Hf3B2 (P4/mbm) by SCAN => density of states within about 0.4 eV of the Fermi level 0.779 states/eV per atom
AlGa3P2As2 (Pm) by r2SCAN => volume 21.5 Å³/atom
Hf4S2Se5Te (Pm), Bi substituting for Se (site 4 of 5), 1 in 20 by r2SCAN (remark: doubtful: it includes the strain energy of another functional's geometry) => substitution energy 3.19 eV
In2Ag2MgBa (P-3m1), Pb substituting for In, 25% Pb substitution by PBEsol => density of states within about 0.4 eV of the Fermi level 0.481 states/eV per atom
Ca3Sr2Ba (P4/mmm), neutral Ba-site vacancy, 24 atoms/cell by r2SCAN => density of states within about 0.4 eV of the Fermi level 1.401 states/eV per atom
Sc4HfAl2 (R-3m), (11-20) surface, 9.6 Å film by HSE06 => work function 3.62 eV
LaOBr (P4/nmm), (100) surface, 12.3 Å film by HSEsol => computed smallest direct gap 5.106 eV; vs experimental value: bulk LaOBr (P4/nmm): band gap 5.35 eV (powder, diffuse reflectance)
MgCa4Te5(11-20) surface (R-3m), 8.8 Å thin film by HSE06 => mean distance to the nearest neighbour 2.985 Å, distance between the film's outermost nuclei 7.060 Å, shortest distance between two atoms 2.784 Å
YH2Cl (P6/mmm) by LDA (remark: doubtful: it includes the strain energy of another functional's geometry) => formation energy -1.25 eV/atom
AgPd2IrO6 (R3) by HSE06 (remark: doubtful) => computed band gap 0.24 eV
PtCa2As2, (001) thin film, slab thickness of about 10 Å, indexed in the ordered cell, As atoms nearest the surface replaced with Bi by PBEsol => density of states within about 0.2 eV of the Fermi level 0.459 states/eV per atom
Sr3AgIn (Cmcm), (001) surface, 8.5 Å film by PBEsol => surface energy 0.54 J/m2
AlPd, (110) thin film, approximately 10 Å thick, with In on the outermost Al sites by r2SCAN (remark: doubtful) => density of states within about 0.2 eV of the Fermi level 0.403 states/eV per atom
TaS2 (R-3m), Pt substituting for Ta, 25% Pt by LAK => density of states within about 0.4 eV of the Fermi level 0.375 states/eV per atom
In3Te(001) surface (Pnma), 16.1 Å thin film by r2SCAN (remark: doubtful) => density of states within about 0.2 eV of the Fermi level 0.359 states/eV per atom
NiHfGe2 (Pmn2_1) by MACE-MPA-0 (machine-learned potential) (remark: without LO-TO splitting) => highest zone-center phonon frequency 245 cm-1
Hf3ZrS4Se4 (P2/m) by r²SCAN+D3(BJ) => lattice constant a 6.409 Å, lattice constant b 3.700 Å, lattice constant c 12.18 Å
Ni5Mn2Si (Pbam), Fe substituting for Mn, site fraction 1/8 by r2SCAN => lattice constant a 4.960 Å, lattice constant b 9.805 Å, lattice constant c 3.712 Å, mean distance from the doped site to its 12 nearest neighbours 2.515 Å, change in volume per atom -0.112 %
Ti2NbSi3C6 (P3m1), neutral antisite Nb on the Si sublattice (site 1 of 3), 48 atoms/cell by HSE06 => density of states within about 0.4 eV of the Fermi level 0.234 states/eV per atom
Ga2In5P4As3 (Cm), O substituting for P (site 3 of 4), site fraction 1/12 by r2SCAN => substitution energy -0.74 eV
CrAs2 (Cmc21), (010) surface, 5.7 Å film by LDA (remark: doubtful) => work function 5.05 eV
Cu5O8 (F-43m) by LDA => density of states within about 0.4 eV of the Fermi level 1.109 states/eV per atom, largest spin moment on one atom 0.002 μB
Sr5Au2Ga (Fmmm), neutral Sr vacancy (4-fold site), 32-atom cell, from the pure elements by r2SCAN => formation energy 0.59 eV
Bi2PtNi(11-20) surface (P-3m1), 10.7 Å thin film by PBEsol => work function 4.34 eV
thortveitite-type In2Ge2O7 (C2/m), C substituting for O (site 2 of 3), 14.3% C substitution by HSE06 => computed widest gap near the Fermi level 2.223 eV, computed gap between filled and empty levels 2.223 eV; vs experimental value: undoped In2Ge2O7 (C2/m): band gap 4.43 eV
RuZr2Ge2 (P4/mbm), neutral Ru-site vacancy, 30-atom supercell, referenced to the pure elements by r2SCAN => formation energy 2.27 eV
Cd5OS4(100) surface (I-4m2), 6.1 Å thin film by HSE06 (remark: doubtful: the cells may differ in a second way, such as a distortion that only some of them made, so their differences needn't come from the stated change) => electron affinity 4.13 eV
KMgCsTe2 (C2/m) by HSE06 => volume 44.0 Å³/atom
NbFeBa2O6 (P4/mmm), neutral Fe-site vacancy, 40-atom supercell, referenced to the pure elements by optB88-vdW (remark: not the ground state; doubtful: it includes the strain energy of another functional's geometry) => formation energy 2.28 eV
CdSiAsP (I2_12_12_1) by PBEsol => hole mass (harmonic mean over directions) 0.196 m_e, highest zone-centre vibration of the computed cell 458.0 cm⁻¹, energy of mixing from CdSiP2 and CdSiAs2 in the I-42d structure 6.329 meV/atom
H8CdCuO4Cl4 (P-1), S substituting for O (2-fold site), 1 in 8 by LDA => net spin moment of the cell 0.000 μB, largest spin moment on one atom 0.000 μB
Ru5TaTi4 (P4/mmm) by MACE-MPA-0 (machine-learned potential) => formation energy -0.68 eV/atom